Computed values

Q: What does HSE06+D3(BJ) give for TaPt2Se3Te3 [Cm] (at 4 GPa)?
A: The volume is 21.3 Å³/atom.

Task: estimate the hybrid DFT (HSE06) result for triclinic Co9AgCu2 [P-1, No. 2] (-1.5% biaxial strain in the (001) plane).
Answer: volume 12.4 Å³/atom

Q: What does DFT-PBEsol give for trigonal LaNiO6Br [P312, No. 149] (spins parallel)?
A: The volume is 12.5 Å³/atom.

Q: What does SevenNet-l3i5 (machine-learned potential) give for cubic WAu [Pm-3m, No. 221]?
A: The volume is 17.0 Å³/atom.

Q: What does DFT-PBEsol give for Ti2TaFe [I4/mmm]?
A: The volume is 14.8 Å³/atom.

Q: What does DFT-PBEsol give for rhombohedral WMoSi3C5 [R3m, No. 160]?
A: The volume is 11.3 Å³/atom.

Q: What does DFT-PBEsol give for hexagonal TiFe6Ge4Si2 [P6/mmm, No. 191] (+3% uniaxial strain along [1-100]) (remark: doubtful)?
A: The volume is 12.5 Å³/atom.

Q: What does DFT-PBEsol give for tetragonal TlS [I4/mcm]?
A: The volume is 25.3 Å³/atom.
As measured, TlS (I4/mcm) has a volume of 25.76 Å³/atom (diffraction).

Task: estimate the PET-OMat-S (machine-learned potential) result for tetragonal Cs2AgAuCl6 [I4/mmm, No. 139].
Answer: volume 32.2 Å³/atom
Experimentally, it has a volume of 29.98 Å³/atom (diffraction).

Task: estimate the DFT (r2SCAN) result for Sn2GeTe3 [Immm].
Answer: volume 30.4 Å³/atom

Q: What does hybrid DFT (HSE06) give for monoclinic Ga2In2P3As [Cc, No. 9]?
A: The volume is 23.5 Å³/atom.

Q: What does rev-vdW-DF2 give for orthorhombic zirconium trisulfide [Cmcm, No. 63] (+1.5% uniaxial strain along [001])?
A: The volume is 21.2 Å³/atom.

Q: What does r2SCAN+rVV10 give for orthorhombic TaReTe4 [Pmmn, No. 59]?
A: The volume is 26.2 Å³/atom.

Q: What does GFN1-xTB (tight binding) give for NbW3Se8 [Pmm2]?
A: The volume is 18.5 Å³/atom.

Task: estimate the DFT-PBEsol result for cubic iron [Fm-3m, No. 225] (spins up-up-down-down).
Answer: volume 10.2 Å³/atom
Experiment gives Fe (Im-3m) a volume of 11.64 Å³/atom (10 K, diffraction).

Q: What does DFT-PBEsol give for orthorhombic BaCaTi2O6 [Amm2, No. 38] (+3% biaxial strain in the (010) plane)?
A: The volume is 12.6 Å³/atom.

Task: estimate the DFT (r2SCAN) result for monoclinic Pb7S5Se2 [C2/m, No. 12].
Answer: volume 27.4 Å³/atom

Task: estimate the DFT (r2SCAN) result for trigonal Ti9Al3CN2 [P-3m1, No. 164].
Answer: volume 14.1 Å³/atom

Q: What does r2SCAN+D3(BJ) give for triclinic C28H30O2S2 [P-1, No. 2]?
A: The volume is 9.2 Å³/atom.
In experiments on it, the volume is 9.95 Å³/atom (293 K, diffraction).

Task: estimate the MACE-MPA-0+D3(BJ) (machine-learned potential) result for Li2PtH6 [Fm-3m] (+1% uniaxial strain along [110]).
Answer: volume 8.1 Å³/atom

Task: estimate the DFT-PBEsol result for orthorhombic ordered SnSe0.4Te0.6 [Immm, No. 71].
Answer: volume 29.2 Å³/atom

Task: estimate the SevenNet-0 (machine-learned potential) result for rhombohedral potassium hexafluoroiridate(V) [R-3m, No. 166].
Answer: volume 16.1 Å³/atom

Task: estimate the rigid-ion Morse (force field) result for modified spinel magnesium orthosilicate (+2.4% biaxial strain in the (001) plane).
Answer: volume 10.1 Å³/atom
Experimentally, unstrained Mg2SiO4 (Imma) has a volume of 9.61 Å³/atom (diffraction).

Task: estimate the DFT-PBEsol result for L21 TiCu2Al (+1.2% biaxial strain in the (111) plane).
Answer: volume 13.5 Å³/atom
As measured, unstrained TiCu2Al (Fm-3m) has a volume of 13.66 Å³/atom (diffraction).